| compound | space group | case | method | remark | result | experiment |
|---|---|---|---|---|---|---|
| BMg$_{2}$Pt$_{4}$ | Cmmm, no. 65 | - | WC | - | density of states within about 0.2 eV of the Fermi level 0.301 states/eV per atom | - |
| MoPdPt | Cmmm, no. 65 | - | PBEsol+SOC | - | density of states within about 0.2 eV of the Fermi level 0.781 states/eV per atom | - |
| AgClMg$_{2}$O$_{6}$ | R3, no. 146 | - | SCAN | - | density of states within about 0.2 eV of the Fermi level 0.934 states/eV per atom | - |
| Sn2ReS3Se3 | Cm | - | HSEsol | - | density of states within about 0.2 eV of the Fermi level 0.122 states/eV per atom | - |
| HgPbTe$_{3}$Zn | I4mm, no. 107 | - | HSE06 | - | density of states within about 0.2 eV of the Fermi level 0.395 states/eV per atom | - |
| Ti4Ge3O | Cmmm | - | BLYP | - | density of states within about 0.2 eV of the Fermi level 0.696 states/eV per atom | - |
| Y2TaCo2 | Immm | - | PBEsol | - | density of states within about 0.2 eV of the Fermi level 0.907 states/eV per atom | - |
| Al$_{3}$Co$_{3}$MoTi | P-4m2, no. 115 | - | TM | - | density of states within about 0.2 eV of the Fermi level 0.662 states/eV per atom | - |
| NbPd$_{8}$Ti | P4/m, no. 83 | external pressure of 4 GPa | PBEsol | - | density of states within about 0.2 eV of the Fermi level 0.891 states/eV per atom | - |
| BiO2 | I41/amd | - | mTASK | - | density of states within about 0.2 eV of the Fermi level 0.241 states/eV per atom | - |
| RuTa$_{6}$Zr | I4/mmm, no. 139 | - | SCAN+rVV10 | - | density of states within about 0.2 eV of the Fermi level 0.938 states/eV per atom | - |
| AsBiTl$_{2}$ | I-42d, no. 122 | - | r2SCAN+rVV10 | - | density of states within about 0.2 eV of the Fermi level 0.136 states/eV per atom | - |
| Ni3Cd | Pmm2 | on the lattice of Ni3Ag | r2SCAN | - | density of states within about 0.2 eV of the Fermi level 1.026 states/eV per atom; mean Fermi velocity 2.662 10⁵ m/s; spin polarisation near the Fermi level -61.46 %; largest spin moment on one atom 0.681 μB | - |
| Zr2BiAs | R-3m | - | WC | - | density of states within about 0.2 eV of the Fermi level 0.469 states/eV per atom; mean Fermi velocity 3.670 10⁵ m/s | - |
| Co$_{2}$GeMn | Fm-3m, no. 225 | (001)-plane biaxial strain: +1.6%, cell clamped out of plane | BLYP | - | density of states within about 0.2 eV of the Fermi level 0.394 states/eV per atom; mean Fermi velocity 4.557 10⁵ m/s; spin polarisation near the Fermi level 71.26 %; largest spin moment on one atom 3.088 μB; energy relative to the unstrained cell 7.111 meV/atom; mean in-plane stress, positive in tension 5.323 GPa | unstrained Co2GeMn (Fm-3m): ordered moment = 3.25 μB (for Mn, XMCD) |
| Co$_{3}$MoPt$_{3}$Ti | P-4m2, no. 115 | at the lattice parameters of TiMoCo$_{3}$Al$_{3}$ | PBEsol | - | density of states within about 0.2 eV of the Fermi level 0.955 states/eV per atom; spin polarisation near the Fermi level -42.01 %; largest spin moment on one atom 1.119 μB | - |
| VRh3 | Pm-3m | - | PBEsol+SOC | - | density of states within about 0.2 eV of the Fermi level 0.606 states/eV per atom | - |
| Ge3Si2C | Cm | at 3 GPa | r2SCAN | - | density of states within about 0.2 eV of the Fermi level 0.063 states/eV per atom | - |
| Ge$_{2}$In | I4/mmm, no. 139 | - | LDA | - | density of states within about 0.2 eV of the Fermi level 0.436 states/eV per atom; mean Fermi velocity 11.76 10⁵ m/s | - |
| YAg5 | C2/m | - | r2SCAN | - | density of states within about 0.2 eV of the Fermi level 0.429 states/eV per atom; shear modulus (Hill average) 18.48 GPa; Young's modulus (Hill average) 51.51 GPa; Poisson's ratio (Hill average) 0.393; longitudinal speed of sound in a polycrystal 3.417 km/s; transverse speed of sound in a polycrystal 1.433 km/s | - |
| cubic perovskite LaNiO$_{3}$ | - | - | HSE06 | - | density of states within about 0.2 eV of the Fermi level 0.205 states/eV per atom | - |
| AgBiSn | Cm, no. 8 | - | r2SCAN | - | density of states within about 0.2 eV of the Fermi level 0.267 states/eV per atom; mean Fermi velocity 5.906 10⁵ m/s | - |
| B1 SbY | - | at the lattice parameters of USb | PBEsol | - | density of states within about 0.2 eV of the Fermi level 0.149 states/eV per atom | - |
| Ir$_{3}$Ru$_{3}$V$_{2}$ | R-3m, no. 166 | sheared by +3.6% between the [0001] and [11-20] axes | SOGGA | - | density of states within about 0.2 eV of the Fermi level 0.754 states/eV per atom; energy relative to the unstrained cell 9.366 meV/atom; shear stress 6.220 GPa | - |
| Pb3CdBi intermetallic | #11 | - | r2SCAN | - | density of states within about 0.2 eV of the Fermi level 0.432 states/eV per atom | - |
| Ti3S4SeTe | P3m1 | - | HSE06+D3(BJ) | - | density of states within about 0.2 eV of the Fermi level 0.210 states/eV per atom | - |
| C$_{3}$Si$_{7}$ | Cm, no. 8 | - | PBEsol | - | density of states within about 0.2 eV of the Fermi level 0.148 states/eV per atom | - |
| rhombohedral IrAg2Br6 | R-3, no. 148 | cell parameters taken from Ag2IrCl6 | BEEF-vdW | - | density of states within about 0.2 eV of the Fermi level 0.962 states/eV per atom | - |
| hexagonal NW | P-6m2, no. 187 | +1.5% [0001] uniaxial strain | HSE06 | - | density of states within about 0.2 eV of the Fermi level 0.439 states/eV per atom; mean Fermi velocity 8.297 10⁵ m/s; energy relative to the unstrained cell 3.623 meV/atom; uniaxial stress, positive in tension 7.254 GPa | - |
| MoPd$_{4}$ | I4/m, no. 87 | (001) plane strained biaxially by +1% | vdW-DF3-opt2 | - | density of states within about 0.2 eV of the Fermi level 0.826 states/eV per atom | - |
| V | Pm-3n, no. 223 | - | OFR2 | - | density of states within about 0.2 eV of the Fermi level 1.240 states/eV per atom | - |
| CuO | Cmce, no. 64 | Cmc2₁ starting structure | rev-vdW-DF2 | doubtful: differences from other cells or methods may come from unequal k-meshes, smearings or other settings | density of states within about 0.2 eV of the Fermi level 0.879 states/eV per atom; energy relative to the Cmce structure 4.53 meV/atom | - |